Q: What does r²SCAN give for Al<sub>2</sub>In<sub>4</sub>As<sub>5</sub>Sb (Cm)?
A: The lattice parameter along the a axis is 14.13 Å, the unit-cell parameter b is 4.277 Å, the unit-cell parameter c is 12.09 Å, the mass per unit volume is 5.078 g/cc, the average nearest-neighbor distance ⟨d<sub>NN</sub>⟩ is 2.538 Å and the lattice angle β of the conventional cell is 115.3 °.

Q: What does PBEsol give for GaScYN<sub>3</sub> (Cm)?
A: The lattice parameter along the a axis is 14.18 Å, the unit-cell parameter b is 3.225 Å, the unit-cell parameter c is 6.407 Å, the mass per unit volume is 5.738 g/cc, the average nearest-neighbor distance ⟨d<sub>NN</sub>⟩ is 2.149 Å and the lattice angle β of the conventional cell is 104.0 °.

Task: estimate the PBEsol result for Ga<sub>3</sub>P<sub>2</sub>N (Cc).
Answer: lattice parameter along the a axis 6.258 Å, unit-cell parameter b 10.89 Å, unit-cell parameter c 6.210 Å, mass per unit volume 4.729 g/cc, average nearest-neighbor distance ⟨d<sub>NN</sub>⟩ 2.095 Å and lattice angle β of the conventional cell 108.8 °

Q: What does PBE give for D022 VNi3 (I4/mmm)?
A: The lattice parameter along the a axis is 3.528 Å, the unit-cell parameter c is 7.217 Å, the mass per unit volume is 8.393 g/cc, the average nearest-neighbor distance ⟨d<sub>NN</sub>⟩ is 2.495 Å, the minimum distance from Ni to its nearest neighbors is 2.495 Å and the distance from nickel to the furthest atom in its first coordination sphere is 2.523 Å.
Experiment gives it a = 3.542, c = 7.173 Å (D022).

Task: estimate the PBE result for Hg<sub>4</sub>GeS<sub>6</sub> (Cc) (-0.75% biaxial strain in the (001) plane).
Answer: lattice parameter along the a axis 12.59 Å, unit-cell parameter b 7.291 Å, unit-cell parameter c 12.78 Å, mass per unit volume 6.418 g/cc, average nearest-neighbor distance ⟨d<sub>NN</sub>⟩ 2.410 Å and minimum distance from Ge to its nearest neighbors 2.211 Å
In the lab, unstrained Hg4GeS6 (low-temperature monoclinic, Cc) shows a density of 6.88 g/cm³.

Task: estimate the PBE+D3(BJ) result for PbSiCl<sub>6</sub> (C2).
Answer: lattice parameter along the a axis 6.685 Å, unit-cell parameter b 11.99 Å, unit-cell parameter c 6.089 Å, mass per unit volume 3.317 g/cc, average nearest-neighbor distance ⟨d<sub>NN</sub>⟩ 2.312 Å and lattice angle β of the conventional cell 113.2 °

Task: estimate the PBE result for pyrite FeS2 (Pa-3).
Answer: lattice parameter along the a axis 5.403 Å, mass per unit volume 5.051 g/cc and average nearest-neighbor distance ⟨d<sub>NN</sub>⟩ 2.216 Å
In experiments on it, a = 5.416 Å (pyrite, 300 K) and the density is 5 g/cm³ (pyrite).

Q: What does PBEsol give for orthorhombic tridymite (SiO2) (C2221)?
A: The lattice parameter along the a axis is 5.001 Å, the unit-cell parameter b is 8.876 Å, the unit-cell parameter c is 8.316 Å, the mass per unit volume is 2.162 g/cc, the average nearest-neighbor distance ⟨d<sub>NN</sub>⟩ is 1.615 Å and the minimum distance from Si to its nearest neighbors is 1.610 Å.
Measurements on it find a = 5.034, b = 8.755, c = 8.212 Å (diffraction, on the paper's own axes) and a density of 2.26 g/cm³ (α-tridymite).

Task: estimate the LDA result for GeSi<sub>2</sub>N<sub>4</sub> (R3m) (+1.2% biaxial strain in the (11-20) plane).
Answer: lattice parameter along the a axis 5.596 Å, unit-cell parameter c 13.83 Å, mass per unit volume 4.950 g/cc, average nearest-neighbor distance ⟨d<sub>NN</sub>⟩ 1.847 Å, minimum distance from N to its nearest neighbors 1.790 Å and distance from nitrogen to the furthest atom in its first coordination sphere 1.977 Å

Task: estimate the PBE result for ordered Ta<sub>0.25</sub>Nb<sub>0.75</sub>As<sub>0.5</sub>P<sub>0.5</sub> (Cm) (+1.6% uniaxial strain along [100]).
Answer: lattice parameter along the a axis 12.28 Å, unit-cell parameter b 3.368 Å, unit-cell parameter c 6.835 Å, mass per unit volume 8.236 g/cc, average nearest-neighbor distance ⟨d<sub>NN</sub>⟩ 2.567 Å and minimum distance from Nb to its nearest neighbors 2.545 Å

Task: estimate the PBE+U result for Ga<sub>2</sub>MnSr<sub>2</sub>O<sub>6</sub> (Cmce).
Answer: lattice parameter along the a axis 6.458 Å, unit-cell parameter b 11.30 Å and unit-cell parameter c 9.745 Å

Q: What does PBE give for Hg<sub>2</sub>Ni<sub>9</sub>Lu (P4/mbm)?
A: The lattice parameter along the a axis is 8.200 Å and the unit-cell parameter c is 4.829 Å.